First-principles data

crystal & symmetry & theory & volume [A^3/atom] & measured \\
\hline
Cu2ZrIn & Fm-3m & r2SCAN & 16 & volume = 16.15 Å³/atom (diffraction) \\
C$_{10}$H$_{12}$Br$_2$O$_4$ & P2$_1$/c & r2SCAN+rVV10 & 10 & - \\